First-principles data

Compound; Space group; Case; Functional; Remark; Result; observed
Zn,O-codoped wurtzite AlN with 4.17% of the cation sites occupied by Zn and 4.17% of the anion sites by O; -; stress-free, one quasi-random Al46Zn2N46O2 cell; DFT (r2SCAN); not checked against measurements; "lattice constant a 3.112 Å; lattice constant c 4.989 Å"; -
planar-constrained hexagonal h-GaN with 16.7% of the cations replaced by Lu; -; clamped to the wurtzite phase's (0001) plane at +1% biaxial strain, one quasi-random Ga40Lu8N48 cell; r2SCAN+rVV10; not checked against measurements; "lattice constant a 3.298 Å; lattice constant c 4.937 Å"; -
HfMoP; P-62m; -; DFT (r2SCAN); -; "lattice constant a 6.902 Å; lattice constant c 3.405 Å"; -
wurtzite AlN alloyed with Ca and Sn at 8.33% and 8.33% of the cation sites, respectively; -; stress-free, one quasi-random Al40Ca4Sn4N48 cell; DFT (r2SCAN); not checked against measurements; "lattice constant a 3.195 Å; lattice constant c 5.098 Å"; -
polar o-HfO2 co-doped on the cation sublattice with Ba (6.25%) and Mo (6.25%); -; stress-free, one quasi-random Hf28Ba2Mo2O64 cell; r2SCAN+rVV10; not checked against measurements; "lattice constant a 5.274 Å; lattice constant b 5.078 Å; lattice constant c 5.103 Å"; -
MnP-type iridium monosilicide; Pnma; axes b < a < c; DFT (r2SCAN); the lattice has imaginary phonons at 295 K in one or more functionals; "lattice constant a 5.542 Å; lattice constant b 3.253 Å; lattice constant c 6.270 Å"; a = 5.558, b = 3.211, c = 6.273 Å (diffraction, on the paper's own axes)
NaCl-type AlN with Sc substituting 20.8% of the cations; -; stress-free, one quasi-random Al38Sc10N48 cell; DFT (PBEsol); -; lattice constant a 4.151 Å; -
rhombohedral As2 Cu4 Sr1; R-3m; -; DFT (r2SCAN); -; "lattice constant a (hexagonal axes) 4.155 Å; lattice constant c (hexagonal axes) 23.619 Å"; -
wurtzite-structure AlN with an overall cation-site Y fraction of 25% and the dopants filling adjacent cation layers along c in turn; -; stress-free, Al36Y12N48 cell; r2SCAN+rVV10; not checked against measurements; "lattice constant a 3.245 Å; lattice constant c 5.302 Å"; -
wurtzite AlN with Zn on 4.17% of the cation sites and Ta on 2.08% of the cation sites; -; stress-free, one quasi-random Al45Zn2TaN48 cell; DFT (r2SCAN); not checked against measurements; "lattice constant a 3.122 Å; lattice constant c 4.997 Å"; -
rocksalt-phase Ga0.75Sc0.25N, O on 6.25% of anion sites, compensating cation vacancies on 2.08% of cation sites; -; stress-free, one quasi-random Ga35Sc12N45O3 cell; DFT (PBEsol); not checked against measurements; lattice constant a 4.291 Å; -
perovskite-phase BaTiO3 with Ge occupying 1 of the Ti sites in 8 formula units; -; stress-free, space group R3m, pseudocubic axes a ≤ b ≤ c; DFT-LDA; not checked against measurements; "lattice constant a 3.934 Å; lattice constant b 3.934 Å; lattice constant c 3.934 Å; volume per formula unit 60.89 Å³; mean bond angle at the anions that join octahedra 176.1 degrees"; -
polar orthorhombic HfO2 (space group 29) with cation-site Sr at 3.12% and compensating O vacancies on 1.56% of the O sublattice; -; (111) film at +1% biaxial strain, one quasi-random Hf31SrO63 cell; r2SCAN+rVV10; not checked against measurements; "lattice constant a 5.266 Å; lattice constant b 5.044 Å; lattice constant c 5.083 Å"; -
anatase cell of 8 TiO2 units with beryllium replacing 1 of the titanium atoms and 2 H in the interstices; -; lowest arrangement found, stress-free, space group P1, the ideal anatase cell's axes a ≤ b; r2SCAN+rVV10; not checked against measurements; "lattice constant a 3.659 Å; lattice constant b 3.825 Å; lattice constant c 9.622 Å; volume per formula unit 33.65 Å³; largest deviation of a cell angle from 90° 1.8 degrees"; -
polar o-Hf0.5Zr0.5O2 co-doped with cation-site La (12.5%) and anion-site F (6.25%); -; stress-free, one quasi-random Hf14Zr14La4O60F4 cell; DFT (r2SCAN); not checked against measurements; "lattice constant a 5.347 Å; lattice constant b 5.135 Å; lattice constant c 5.183 Å"; -
wurtzite AlN with In on 12.5% of the cation sites and La on 12.5% of the cation sites; -; stress-free, one quasi-random Al36In6La6N48 cell; DFT-LDA; not checked against measurements; "lattice constant a 3.239 Å; lattice constant c 5.174 Å"; -
TiO2:Al,H (rutile, 1 Al_Ti + 1 H_i in 8 f.u.); -; lowest arrangement found, (110) film clamped to the lattice of MoO2, space group P1, the ideal rutile cell's axes a ≤ b; r2SCAN+rVV10; not checked against measurements; "lattice constant a 4.682 Å; lattice constant b 4.797 Å; lattice constant c 2.781 Å; volume per formula unit 31.21 Å³; largest deviation of a cell angle from 90° 1.8 degrees"; -
polar orthorhombic HfO2 (space group 29) with cation-site Sr at 6.25% and compensating O vacancies on 3.12% of the O sublattice; -; (111) film at +2% biaxial strain, one quasi-random Hf30Sr2O62 cell; DFT (PBEsol); "not checked against measurements; the polar phase is strongly distorted"; "lattice constant a 5.246 Å; lattice constant b 5.068 Å; lattice constant c 5.135 Å"; -
layered hexagonal (held flat) AlN with Ca on 4.17% of the cation sites and Zr on 4.17% of the cation sites; -; stress-free, one quasi-random Al44Ca2Zr2N48 cell; DFT (r2SCAN); not checked against measurements; "lattice constant a 3.342 Å; lattice constant c 4.214 Å"; -
Y-doped wurtzite Ga0.75Sc0.25N with Y on 4.17% of cation sites; -; stress-free, one quasi-random Ga34Sc12Y2N48 cell; DFT-LDA; not checked against measurements; "lattice constant a 3.267 Å; lattice constant c 5.153 Å"; -
polar orthorhombic (Pca21) ZrO2 with Ga on 12.5% of the cation sites and F on 6.25% of the anion sites; -; stress-free, one quasi-random Zr28Ga4O60F4 cell; DFT (r2SCAN); not checked against measurements; "lattice constant a 5.320 Å; lattice constant b 5.042 Å; lattice constant c 5.093 Å"; -
wurtzite GaN alloyed with Ca and Zr at 12.5% and 12.5% of the cation sites, respectively; -; stress-free, one quasi-random Ga36Ca6Zr6N48 cell; DFT (PBEsol); not checked against measurements; "lattice constant a 3.317 Å; lattice constant c 5.252 Å"; -
rock salt tantalum monocarbide; -; -; RPBE; -; lattice constant a 4.495 Å; a = 4.455 Å (rock-salt (B1), most probable value of several determinations)
wurtzite GaN alloyed with Mg and Mo at 6.25% and 2.08% of the cation sites, respectively; -; stress-free, one quasi-random Ga44Mg3MoN48 cell; DFT (r2SCAN); not checked against measurements; "lattice constant a 3.201 Å; lattice constant c 5.195 Å"; -
ZrC; Fm-3m; -; DFT (r2SCAN); -; "lattice constant a 4.712 Å; formation energy (against diamond) -1.1 eV per atom"; a = 4.693 Å
wurtzite AlN with Zn on 18.8% of the cation sites and compensating vacancies on 6.25% of the N sites; -; stress-free, one quasi-random Al39Zn9N45 cell; DFT-LDA; not checked against measurements; "lattice constant a 3.131 Å; lattice constant c 5.000 Å"; -
wurtzite AlN with Mg on 4.17% of the cation sites and Ti on 4.17% of the cation sites; -; stress-free, one quasi-random Al44Mg2Ti2N48 cell; DFT (PBEsol); not checked against measurements; "lattice constant a 3.133 Å; lattice constant c 4.989 Å"; -
polar orthorhombic ZrO2 (space group 29) with cation-site Gd at 12.5% and compensating O vacancies on 3.12% of the O sublattice; -; (001) film at 0% biaxial strain, one quasi-random Zr28Gd4O62 cell; DFT (r2SCAN); "not checked against measurements; a more distorted form of the stress-free polar phase is lower"; "lattice constant a 5.309 Å; lattice constant b 5.122 Å; lattice constant c 5.180 Å"; -
polar orthorhombic (Pca21) Hf0.5Zr0.5O2 with Ca on 3.12% of the cation sites and compensating vacancies on 1.56% of the O sites; -; (001) film at +3% biaxial strain, one quasi-random Zr16Hf15CaO63 cell; DFT (PBEsol); not checked against measurements; "lattice constant a 5.402 Å; lattice constant b 5.190 Å; lattice constant c 4.991 Å"; -
tetragonal Pd1 Sn3 Sr1; I4mm; -; DFT (r2SCAN); -; "lattice constant a 4.832 Å; lattice constant c 11.284 Å"; a = 4.79, c = 11.23 Å (diffraction)
polar orthorhombic (Pca21) ZrO2 with Be on 6.25% of the cation sites and compensating vacancies on 3.12% of the O sites; -; stress-free, one quasi-random Zr30Be2O62 cell; DFT (PBEsol); not checked against measurements; "lattice constant a 5.252 Å; lattice constant b 5.047 Å; lattice constant c 5.084 Å"; -
purple plague (AuAl2); Fm-3m; -; RPBE; -; lattice constant a 6.100 Å; a = 6.01 Å (fluorite type)